compound	space group	case	expt.	theory	average volume per atom [A^3/atom]
Ba2ZrPbO6	P4/mmm	-	-	PBE	15.7
NbTaAl6	P4/mmm	at 16 GPa	-	r2SCAN	14.3
Sr₂Pb₂As₃Cl₃	Cm	-	-	PBE	29.3
Fe₂Co₃Ga	P4/mmm	ε_biax = +1.5% in the (100) plane	-	PET-OMat-S (machine-learned potential)	11.8
Ga5AlBi6	Cm	-	-	r2SCAN	32.3
chromium niobate	Cmmm	alternating spin-up and spin-down (010) planes	-	PBE	11.0
cristobalite-type boron phosphate	-	ε_biax = +2.25% in the (001) plane	unstrained BPO4 (I-4): volume = 10.38 Å³/atom (diffraction)	PBEsol	11.0
ZnNb₂Se₆	P4₂/mnm	-	-	PET-OMat-S (machine-learned potential)	24.2
Al₆N₃PAs₂	Cm	ε_[001] = -3%, uniaxial	-	PBEsol	15.1
FeCo₂	I4/mmm	-	-	PET-OMat-S (machine-learned potential)	11.2
sodium thioantimonite	R3c	pressure: 2 GPa	-	PBEsol	20.9
Fe₄PtNi₂	R3̄m	-	-	PET-OMat-S (machine-learned potential)	12.3
BaMgSe₂	R3̄m	pressure: 6 GPa	-	PBE	25.5
3R-gallium selenide	-	ε_biax = +0.75% in the (0001) plane	unstrained GaSe (P63/mmc): volume = 24.13 Å³/atom (diffraction)	PBE+D3(BJ)	24.8
Eu₃Ge₂Si₃	P6̄2c	-	-	PBE+U	25.2
ordered W₀.₅Mo₀.₅O₃	P4/mmm	pressure: 3 GPa	-	PBEsol	13.5
In₂GaAlO₆	Cm	-	-	MACE-MPA-0 (machine-learned potential)	11.6
ZnSiSb₂	P3m1	-	-	PBE	28.6
ordered Sn₀.₇₅Si₀.₂₅	P3m1	ε_[0001] = -1.5%, uniaxial	-	PBE	32.2
TiSiC₂	P3m1	ε_[11̄00] = -0.8%, uniaxial	-	PBE	11.8
In₂Ga₃NAs₄	R3m	-	-	SevenNet-l3i5+D3(BJ) (machine-learned potential)	22.5
Pt₃NiGe₂Si₂	Pm	-	-	PBE	15.4
HfTa₂Ge₆	C222	ε_biax = -3% in the (100) plane	-	PBEsol	15.5
Cs₂SnBr₃I₃	R3m	ε_biax = +2% in the (112̄0) plane	-	PET-MAD-S 1.6 (machine-learned potential)	42.2